B19 TiPd (Pmma), +2.4% biaxial strain in the (100) plane / HSE06 / calculated bandgap: 0.00 eV
ZrAs2O6F2 (P-3m1, No. 164), at 2 gigapascals / GW (G0W0@HSE06) / calculated bandgap: 7.24 eV
AlB4N5 (I-4m2, No. 119), +2% uniaxial deformation along [110], cell otherwise fixed / HSE06 / calculated bandgap: 4.59 eV
Zn5MgS3Se3 (P3m1, No. 156), biaxial ε_∥ = +2.4%, (0001) plane / HSE06 / calculated bandgap: 2.74 eV
post-perovskite magnesium metasilicate, uniaxial [010] strain of -2% / AM05 / calculated bandgap: 5.11 eV; vs observed: unstrained MgSiO3 (enstatite, Pbca): band gap 8.8 eV (300 K, normal-incidence specular reflectance)
TlNaS (P3m1, No. 156) / r2SCAN / calculated bandgap: 1.97 eV
Sc3RuAl3Sn2 (P-62m) / PBEsol+DMFT / calculated bandgap: 0.00 eV
GeSiC2 (P-4m2, No. 115), at 4 gigapascals / GW (G0W0@r2SCAN) / calculated bandgap: 2.40 eV
CaMg5Bi4 (P-3m1) / HSE06 / calculated bandgap: 0.50 eV
NbTiHfGe (P4mm, No. 99) / HSE06 / calculated bandgap: 0.00 eV
Zn3CdRh2 (Cmmm, No. 65) / WC / calculated bandgap: 0.00 eV
GaCdAsS (R3m, No. 160), biaxial ε_∥ = -1%, (0001) plane / HSE06 / calculated bandgap: 1.46 eV
InNi3Al2 (R-3m, No. 166) / r2SCAN / calculated bandgap: 0.00 eV
NiMnO2 (Cmmm, No. 65), at 8 gigapascals / MN15-L (remark: doubtful) / calculated bandgap: 0.00 eV
GaAg3Ba2 (Pmm2, No. 25) / HSE12 / calculated bandgap: 0.00 eV
Si2CGe (P63mc, No. 186), biaxial ε_∥ = -2.25%, (0001) plane / GFN1-xTB (tight binding) / calculated bandgap: 0.00 eV
V2MgS4 (C2/m, No. 12), keeping the MgV2Se4 lattice / HSE06 / calculated bandgap: 0.95 eV
Cd3BeS2Te2 (R3m, No. 160) / HSEsol / calculated bandgap: 0.93 eV
Al2GaInN4 (P-42m, No. 111), at 2.5 gigapascals / r2SCAN+D3(BJ) / calculated bandgap: 2.50 eV
Pd3Mg2Sb (P-3m1, No. 164), biaxial ε_∥ = +2.4%, (0001) plane / AM05+SOC / calculated bandgap: 0.00 eV
SnTiO3 (P21/m), +2.4% biaxial strain in the (010) plane / HSE06 / calculated bandgap: 3.20 eV; vs observed: unstrained SnTiO3 (R-3): band gap 1.82 eV (powder, diffuse reflectance)
ReO3-type aluminum trifluoride / evGW0@r2SCAN / calculated bandgap: 13.09 eV; vs observed: AlF3 (R-3c): band gap 11.0 eV (approximate value)
RhNaF6 (R-3, No. 148) / SCAN+rVV10 / calculated bandgap: 0.00 eV
α-germanium monotelluride (R3m, No. 160) / MN12-SX / calculated bandgap: 1.36 eV; vs observed: optical gap 0.5 eV